{"formula": "Cu8Co", "sg": "I4/mmm, no. 139", "xc": "optPBE-vdW", "net magnetic moment [μB/atom]": 0.14}
{"formula": "L10 CoFe", "sg": "P4/mmm", "xc": "r2SCAN+rVV10", "net magnetic moment [μB/atom]": 0.57, "observed": "CoFe (CuZn type, Pm-3m): saturation moment per atom 2.35 μB (0 K, ordered state)"}
{"formula": "spinel MgV2O4", "sg": "Fd-3m, no. 227", "xc": "r2SCAN+D3(BJ)-ATM", "remark": "not the ground state", "net magnetic moment [μB/atom]": 0.57}
{"formula": "TaIrRhNi", "sg": "Pmmm", "case": "on the lattice of HfIrRhNi", "xc": "hybrid DFT (HSE06)", "net magnetic moment [μB/atom]": 0.21}
{"formula": "NaGdSe2", "sg": "R-3m", "case": "-1.6% biaxial strain in the (0001) plane", "xc": "PBEsol0", "net magnetic moment [μB/atom]": 1.75}
{"formula": "L10 NiFe", "sg": "P4/mmm", "case": "+3.6% shear strain between [001] and [100]", "xc": "r2SCAN+SOC", "net magnetic moment [μB/atom]": 1.77, "observed": "unstrained NiFe (alloy, Fm-3m): saturation moment per atom 1.64 μB (magnetic induction)"}
{"formula": "Nb6Mn4CoPd", "sg": "I4/mmm, no. 139", "xc": "DFT-PBEsol", "net magnetic moment [μB/atom]": 0.10}
{"formula": "ordered Mn3In0.5Ga0.5C", "sg": "Fm-3m, no. 225", "xc": "DFT (LDA)", "net magnetic moment [μB/atom]": 1.21}
{"formula": "Sc4HfTiIn6", "sg": "I4/mmm", "case": "+2.25% biaxial strain in the (001) plane", "xc": "hybrid DFT (HSE06)", "net magnetic moment [μB/atom]": 0.06}
{"formula": "L21 TaCo2Al", "xc": "PBEsol+SOC", "net magnetic moment [μB/atom]": 0.48, "observed": "saturation moment per atom 0.375 μB"}
{"formula": "AcCuSeO6", "sg": "P312, no. 149", "case": "at the lattice parameters of AcCuTeO6", "xc": "AM05+U", "net magnetic moment [μB/atom]": 0.22}
{"formula": "nickel carbodiimide (NiCN2)", "sg": "R-3m, no. 166", "case": "-4.5% equibiaxial strain in (0001)", "xc": "GAM", "net magnetic moment [μB/atom]": 0.00}